{"formula": "Cr", "sg": "Im-3m", "case": "(001) surface, 5.6 Å film", "xc": "rev-vdW-DF2", "remark": "doubtful", "surface energy [J/m2]": 3.9, "measured": "Cr (Im-3m): mean surface energy 2.3 J/m² (solid-vapor, at the melting point)"}
{"formula": "ordered Ga0.5In0.5N", "sg": "No. 156", "case": "oxygen at the nitrogen position (next to 1 Ga and 3 In), dopant: O, 25%", "xc": "DFT (PBEsol)", "lattice constant a [Å]": 3.328, "lattice constant c [Å]": 5.683, "mean distance from the doped site to its 4 nearest neighbours [Å]": 2.155, "change in volume per atom [%]": 1.748}
{"formula": "Sb2Te3", "sg": "No. 12", "xc": "PBE+D3(BJ)", "remark": "doubtful: the gap is so narrow that the bands may be crossed or inverted", "calculated band gap [eV]": 0.0, "measured": "Sb2Te3 (R-3m): band gap 0.28 eV"}
{"formula": "Si3C(11-20) surface", "sg": "No. 160", "case": "slab thickness = 4.9 Å", "xc": "DFT-LDA", "remark": "doubtful: it includes the strain energy of another functional's geometry", "surface energy [J/m2]": 1.3}
{"formula": "Ca2AgZn", "sg": "Amm2", "case": "(010) surface, 6.1 Å film", "xc": "DFT (PBE)", "density of states within about 0.2 eV of the Fermi level [states/eV per atom]": 0.827}
{"formula": "Al4PAs2Sb", "sg": "R3m", "case": "neutral As vacancy (site 2 of 2), 32-atom cell", "xc": "MS2", "calculated gap between filled and empty levels [eV]": 0.000}
{"formula": "NaTaO3", "sg": "No. 148", "xc": "HSE06@PBE", "calculated band gap [eV]": 6.6, "measured": "NaTaO3 (perovskite, Pnma): band gap 4.0 eV (powder, solid-state synthesis at 850 °C)"}
{"formula": "ordered TaAs0.5P0.5", "sg": "No. 44", "xc": "DFT (PBE)", "formation energy [eV/atom]": -0.7}
{"formula": "MoO2(001) surface", "sg": "No. 227", "case": "slab thickness = 6.1 Å", "xc": "LDA+U", "work function [eV]": 5.3, "measured": "MoO2 (P21/c): work function 5.9 eV (photoemission spectroscopy)"}
{"formula": "ordered Ge0.5Si0.5O2", "sg": "No. 20", "case": "phosphorus at the oxygen position (site 1 of 2), 1 in every 16 substituted", "xc": "DFT (PBE)", "lattice constant a [Å]": 7.370, "lattice constant b [Å]": 7.366, "lattice constant c [Å]": 7.189, "mean distance from the doped site to its 2 nearest neighbours [Å]": 2.259, "change in volume per atom [%]": 6.170}
{"formula": "In3AlGaAs5", "sg": "Cm", "xc": "PET-OMAD-S+D3(BJ) (machine-learned potential)", "formation energy [eV/atom]": -0.2}
{"formula": "alpha-ZrSi(010) surface", "sg": "No. 62", "case": "slab thickness = 3.8 Å", "xc": "DFT (PBE)", "work function [eV]": 3.9}